Compound, Symmetry, Case, Functional, Remark, Volume [Å³/atom], lab value
SnWO₅, "I4mm, #107", under 3 GPa, LDA, -, 18.0, -
CuInW2O8, P2, -, GGA-PBEsol, -, 11.5, CuInW2O8 (C2/c): volume = 11.68 Å³/atom (diffraction)
HgZnTe2, P3m1, -1.5% biaxial strain in the (0001) plane, PET-OMAD-S (machine-learned potential), -, 30.6, -
HfTeF₂, "P4/mmm, #123", biaxially strained by +2% in the (001) plane, WC, -, 24.3, -
Hf3Ti2N5, R-3m, -, MACE-MPA-0 (machine-learned potential), -, 10.9, -
hexagonal Ni2In, P63/mmc, -, SevenNet-0 (machine-learned potential), -, 14.0, volume = 13.56 Å³/atom (diffraction)
WZrTe₄, "P-6m2, #187", -, rev-vdW-DF2, -, 27.6, -
MoWSSe3, P3m1, -, PBE+D3(BJ), -, 19.1, -
Pb2SnSSe2, Immm, -, MACE-MPA-0 (machine-learned potential), -, 28.5, -
tungsten(IV) sulfide, "P6₃/mmc, #194", biaxially strained by +3% in the (0001) plane, GFN1-xTB (tight binding), -, 17.9, unstrained WS2 (P63/mmc): volume = 17.68 Å³/atom (diffraction)
Zn₃SiTe, "Pmmm, #47", -, PET-MAD-S 1.6 (machine-learned potential), doubtful: it relaxed to a cell whose proportions differ from the given one's by over 8%, 22.4, -
BaSrNbTiO₆, "P4mm, #99", biaxially strained by +2.4% in the (001) plane, SevenNet-0 (machine-learned potential), -, 13.8, -
cubic hafnium(IV) oxide, "Fm-3m, #225", -, GGA-PBEsol, -, 10.7, volume = 11.15 Å³/atom (diffraction)
Sn, Pm-3m, -, GGA-PBEsol, -, 27.9, Sn (I41/amd): volume = 27.05 Å³/atom (diffraction)
WNbCN, "Pm, #6", -, LDA, -, 11.2, -
MgPb, "P6₃/mmc, #194", -, PET-OMat-S (machine-learned potential), -, 28.5, -